## zinc-blende indium phosphide [F-43m, cubic]
BEEF-vdW results
remark: without LO-TO splitting
highest Γ-point phonon frequency: 283 cm⁻¹
experimental value: highest zone-centre phonon = 304 cm⁻¹ (at room temperature, by Raman scattering, on a single crystal)

## Cs2AgBiBr6 [Fm-3m]
vdW-DF2 results
remark: without LO-TO splitting
highest Γ-point phonon frequency: 161 cm⁻¹
experimental value: highest zone-centre phonon = 177 cm⁻¹ (by Raman spectroscopy, on a single crystal)

## rock-salt barium oxide
optB88-vdW results
remark: without LO-TO splitting
highest Γ-point phonon frequency: 108 cm⁻¹
experimental value: highest zone-centre phonon = 146 cm⁻¹ (infrared TO mode)

## HgCl (mercurous chloride) [I4/mmm, tetragonal]
BEEF-vdW results
remark: without LO-TO splitting
highest Γ-point phonon frequency: 262 cm⁻¹
experimental value: highest zone-centre phonon = 270 cm⁻¹ (A1g symmetric Hg-Cl stretch, Raman)

## kyawthuite (bismuth antimonate)
HSE06 hybrid DFT results
remark: without LO-TO splitting
highest Γ-point phonon frequency: 801 cm⁻¹
experimental value: highest zone-centre phonon = 783 cm⁻¹ (powder, Raman)

## orthorhombic potassium thioantimonate
PBEsol, harmonic, on the crystal relaxed again in that results
remark: without LO-TO splitting
highest Γ-point phonon frequency: 369 cm⁻¹
experimental value: highest zone-centre phonon = 390 cm⁻¹ (powder, Raman)

## halite (sodium chloride)
PET-OMat, harmonic, on a structure that the potential relaxed and DFT didn't results
remark: without LO-TO splitting
highest Γ-point phonon frequency: 153 cm⁻¹
experimental value: NaCl (Fm-3m): highest zone-centre phonon = 164 cm⁻¹ (film, far-infrared transmission)

## LiYF4 [I41/a]
revPBE results
remark: without LO-TO splitting
highest Γ-point phonon frequency: 418 cm⁻¹
experimental value: highest zone-centre phonon = 447 cm⁻¹ (Raman)

## CdCl2 (cadmium chloride) [R-3m, rhombohedral]
HSE06+D3 results
remark: without LO-TO splitting
highest Γ-point phonon frequency: 236 cm⁻¹

## rock-salt strontium sulfide [Fm-3m, cubic]
vdW-DF3-opt2 results
remark: without LO-TO splitting
highest Γ-point phonon frequency: 189 cm⁻¹
experimental value: zone-centre TO phonon = 194 cm⁻¹ (NaCl type)

## monoclinic dicopper tin trisulfide
vdW-DF-cx results
remark: without LO-TO splitting
highest Γ-point phonon frequency: 343 cm⁻¹

## Na2Ti3O7 (sodium trititanate) [P21/m, monoclinic]
revPBE+D3 results
remark: without LO-TO splitting
highest Γ-point phonon frequency: 896 cm⁻¹